Calculated properties

With Boltzmann equation in PET-MAD, on a structure that the potential relaxed and DFT didn't, with Li's mass set to 8, we obtain for LiAgCdSnSe4 (#82) (temperature: 300, mass of: Li, mass: 8.0) a share of the lattice thermal conductivity that is tunnelling between modes at 300 K by the Boltzmann equation in a learned potential, with one element's mass changed of 5.21 %, a share of the heat-carrying phonons' scattering that is by four-phonon collisions at 300 K by the Boltzmann equation in a learned potential, with one element's mass changed of 25.6 %, a free path beyond which half of the heat is carried at 300 K by the Boltzmann equation in a learned potential, with one element's mass changed of 53.8 nm, a lattice thermal conductivity along a at 300 K by the Boltzmann equation in a learned potential, with one element's mass changed of 1.49 W/(m K), a lattice thermal conductivity along b at 300 K by the Boltzmann equation in a learned potential, with one element's mass changed of 1.49 W/(m K) and a lattice thermal conductivity along c at 300 K by the Boltzmann equation in a learned potential, with one element's mass changed of 1.28 W/(m K).
Calculations on the (110) surface of AuZn2 (#139) with r2SCAN yield a surface energy of 0.58 J/m2.
With r2SCAN, we obtain for ZrSn3O8 (#71) a formation energy of -2.30 eV/atom.
As measured, SrCN2 (R-3m) has a volume of 17.12 Å³/atom (293 K, diffraction). With r2SCANh, we obtain for SrCN2 (#12) a volume of 16.5 Å³/atom.
Calculations on Ca2GeSe3 (#164) with r2SCAN+rVV10 yield a volume of 24.7 Å³/atom.
Calculations on PrFeO4 (#15) with r2SCAN (remark: 4f levels left out) yield a theoretical least direct gap of 1.29 eV.
Calculations on Mg2CdAs2 (#142) with r2SCAN yield a density of 4.26 g/cm³, an energy above competing phases of 6 meV/atom and a cohesive energy of 2.63 eV/atom.
With r2SCAN, we obtain for Li2Al2GeP4 (#23) a volume of 19.0 Å³/atom.
Calculations on LiSiSe (P-3m1) with r2SCAN yield a theoretical Kane energy of the transition across the least direct gap of 1.57 eV.
Calculations on the (0001) surface of LiCd2 (#180) with r2SCAN yield a surface energy of 0.43 J/m2.
Calculations on PbGeTe2 (Pm) with r2SCAN+rVV10 yield a net magnetic moment of 0.00 μB/atom.
Calculations on KCr3Te3 (#176) with r2SCAN yield a largest atomic moment of 3.47 μB, a magnetisation of 0.00 T and a lead of parallel spins over the best other order of -257.6 meV per magnetic atom.
Calculations on HfW24O50 (#143) (temperature: 300, grain: 50) with r2SCAN+U yield a mean lattice thermal conductivity with one isotope of each element at 300 K by the Boltzmann equation in r2SCAN+U of 15.86 W/(m K), a share of the heat-carrying phonons' scattering that is by four-phonon collisions at 300 K by the Boltzmann equation in r2SCAN+U of 1.4 % and a free path beyond which half of the heat is carried at 300 K by the Boltzmann equation in r2SCAN+U of 282.9 nm.
With HSE06, we obtain for CdInPS (#31) (temperature: 300) a lattice thermal conductivity in its best direction at 300 K by the Boltzmann equation in HSE06 of 18.99 W/(m K), a mean lattice thermal conductivity with one isotope of each element at 300 K by the Boltzmann equation in HSE06 of 17.80 W/(m K), a share of the heat-carrying phonons' scattering that is by four-phonon collisions at 300 K by the Boltzmann equation in HSE06 of 20.3 %, a free path beyond which half of the heat is carried at 300 K by the Boltzmann equation in HSE06 of 288.8 nm, a lattice thermal conductivity along a at 300 K by the Boltzmann equation in HSE06 of 18.99 W/(m K) and a lattice thermal conductivity along b at 300 K by the Boltzmann equation in HSE06 of 15.00 W/(m K).
In experiments on HfO2 (phase not stated), the density is 10.108 g/cm³ (X-ray diffraction) and the cohesive energy is 7.815 eV per atom (heats of formation). Calculations on antipolar orthorhombic HfO2 with r2SCAN yield a density of 10.55 g/cm³, an energy above competing phases of 15 meV/atom and a cohesive energy of 7.80 eV/atom.
With r2SCAN, we obtain for ScHfInN (#187) a bulk modulus of 130 GPa.